revTPSS predicts that trigonal Pb5HgSe3Te3 [No. 156] has a computed band gap of 0.57 eV.
AM05 gives monoclinic Ti2HfMoC4 [No. 10] (at the lattice parameters of Ti2WMoC4) a computed band gap of 0.00 eV.
optPBE-vdW predicts that tetragonal ScMnRh2 [No. 123] has a computed band gap of 0.00 eV.
LDA gives HfPt2S3Se3 [P3m1] (remark: doubtful: the gap is so narrow that the bands may be crossed or inverted) a computed band gap of 0.14 eV.
r2SCAN gives monoclinic ordered LiSn0.5Ge0.5Se1.5S0.5 [No. 8] ((100) in-plane biaxial strain of -1.6%) a computed band gap of 1.80 eV.
HSE06 predicts that Cu4BP [P4/mmm] has a computed band gap of 0.00 eV.
HSE06 gives cubic pyrochlore Ca2Ta2O7 a computed band gap of 3.79 eV.
HSE06 gives orthorhombic ordered Si0.5Ge0.5 [No. 58] a computed band gap of 0.96 eV. In experiments on Si0.5Ge0.5 (alloy, amorphous), the optical gap is 1.45 eV (film, hydrogenated a-Si,Ge:H, about 50 at.% Ge, glow discharge, Tauc plot).
PBEsol gives MoZn8 [I4/mmm] a computed band gap of 0.00 eV.
HSEsol predicts that PtSbTe [Pmn21] has a computed band gap of 0.00 eV.
PBEsol+DMFT gives trigonal RuCu3Ni2 [No. 156] a computed band gap of 0.00 eV.
HSE06+D3(BJ) gives monoclinic BiSb3S4Te2 [No. 8] (-1% uniaxial deformation along [010]) a computed band gap of 0.94 eV.
PBEsol predicts that AlBN2 [Pmc21] (-3.6% biaxial strain in the (100) plane, other dimensions held) has a computed band gap of 4.45 eV.
HSE06 gives rhombohedral HgSiF6 [No. 148] a computed band gap of 5.31 eV.
optB86b-vdW gives monoclinic BaNbP2O8 [No. 12] (remark: doubtful: a missing or small moment may come from starting with too little spin, or none) a computed band gap of 0.00 eV.
HSE06 gives Cd3Mg2Se5 [R3m] a computed band gap of 1.94 eV.
r²SCAN+SOC gives cubic ScZrSi4 [No. 216] a computed band gap of 0.00 eV.
WC predicts that rhombohedral Ag3AuSe2 [No. 167] has a computed band gap of 0.00 eV. Experiment gives Ag3AuSe2 (I4132) a band gap of 0.9 eV (powder, diffuse reflectance).
HSE06 predicts that trigonal Ba2SeH2 [No. 164] (under an applied pressure of 8 GPa) has a computed band gap of 2.80 eV.
DD-r²SCANH gives cubic YNbO4 [No. 216] a computed band gap of 8.76 eV. Experimentally, YNbO4 (monoclinic fergusonite, C2/c) has a band gap of 4.55 eV (powder, UV-vis diffuse reflectance).
PBEsol predicts that trigonal RbNaAsH [No. 156] (at the lattice parameters of CsNaAsH) has a computed band gap of 0.55 eV.
SOGGA11 predicts that tetragonal MgAuZn2 [No. 119] has a computed band gap of 0.00 eV.
HSE06 gives tetragonal CuCoPd2As2 [No. 115] a computed band gap of 0.00 eV.
HSE06 predicts that monoclinic RbFeSe2 [No. 15] has a computed band gap of 2.15 eV.